DFT results

[rev-vdW-DF2] titanium niobium molybdenum oxide (TiNb2MoO10) (P21/m, no. 11): formation energy from the elements = -2.6 eV/atom
[r²SCAN] Ni2AlSi (P63/mmc), (21-30) surface, no spin: vacuum work function = 5.0 eV
[HSE06] bismuth oxide (Bi4O7) (P-1, no. 2): computed smallest direct band-gap energy Eg,dir = 2.53 eV, computed Eg (with SOC) = 2.34 eV, ρ = 9.12 g/cm^3, energy relative to competing phases = 4 meV per atom [lab value: band gap = 1.89 eV (optical gap quoted from earlier work)]
[r²SCAN] Ca3SbN (P63/mmc, no. 194), (11-20) surface: specific surface energy = 1.1 J/m²
[vdW-DF-cx] lithium neodymium silicide (LiNdSi) (P4/nmm, no. 129): average volume per atom = 21 Å^3/atom
[r²SCAN] intermetallic FePtAl2 (P4/mmm, no. 123): formation energy from the elements = -0.7 eV/atom
[HSE06] indium tellurate (P321, no. 150): computed smallest direct band-gap energy Eg,dir = 3.16 eV, computed Eg (with SOC) = 3.17 eV
[band alignment in G0W0 (on r²SCAN's bands)] Ba2BeSiO2N2 (C2, no. 5), (100) surface: G0W0 ionization potential of the most stable surface = 2.87 eV, electron affinity from one-shot GW = -1.89 eV
[r²SCAN] YZr15O12N13 (R3), neutral N vacancy: total magnetic moment difference (cell with one vacancy minus perfect cell) = 0.00 μ_B
[r²SCAN] intermetallic ZrZnGa2 (P4/mmm, no. 123): formation energy from the elements = -0.5 eV/atom
[r²SCAN] copper lead tin antimonide (Cu27Pb2Sn24Sb4) (C2/m, no. 12): net spin moment = 0.0 Bohr magnetons per atom
[HSE06, as a correction to r²SCAN] scandium orthoaluminate (Pnma, no. 62), (100) surface: EA (HSE06) = 1.69 eV, E_vac − E_VBM (HSE06) = 8.35 eV
[r²SCAN+rVV10] CsTi15B24Sb6 (P-31m, no. 162): ρ = 5.21 g/cm^3, energy relative to competing phases = 56 meV per atom, cohesive energy = 6.21 eV/atom, DOS(EF) = 0.25 per eV per atom
[r²SCAN] zinc molybdenum oxide (ZnMo2O7) (P21/c, no. 14): B0 = 27 GPa
[r²SCAN+rVV10] Na2C4H (Pmmm, no. 47), nonmagnetic calculation: average volume per atom = 16 Å^3/atom
[r²SCAN] Th5N4H8 (C2/m): net spin moment = 0.0 Bohr magnetons per atom
[r²SCAN] Hg3CdIn2O4(BO3)2 (Pbam, no. 55), (001) surface: valence band maximum below the vacuum level = 6.1 eV
[r²SCAN] iridium aluminum silicide (Ir19Al14Si28) (I4/mmm, no. 139): net spin moment = 0.0 Bohr magnetons per atom
[revTPSS] magnesium platinum gold boride (Mg3Pt3Au2B) (P-62m, no. 189): formation energy from the elements = -0.5 eV/atom
[LDA] intermetallic Ta8CuAu3 (Pmmm, no. 47), compare: mixture: LDA equilibrium volume = 16.43 Å^3/atom, LDA formation energy = -0.100 eV/atom
[r²SCAN+rVV10] tin germanide (SnGe5) (P-1, no. 2), (110) surface: specific surface energy = 1.2 J/m²
[r²SCAN+rVV10, against HSE06's band edges] zircon-type scandium orthoarsenate (I41/amd, no. 141), point defect Hf(Sc): donor energy level below the bottom of the conduction band = 1.39 eV, energy of the defect's acceptor level (E_VBM = 0) = 4.65 eV, depth of the defect's deepest level from the nearer band edge = 1.39 eV
[PBEsol, at the ground state's structure] Sr3YScO6 (R-3c): predicted Ce³⁺ 5d level position below the host CBM = 0.74 eV
[r²SCAN] molybdenum nickel zinc nitride (Mo6NiZn3N2) (R32, no. 155): ρ = 9.34 g/cm^3, energy relative to competing phases = 8 meV per atom, cohesive energy = 4.61 eV/atom, DOS(EF) = 0.45 per eV per atom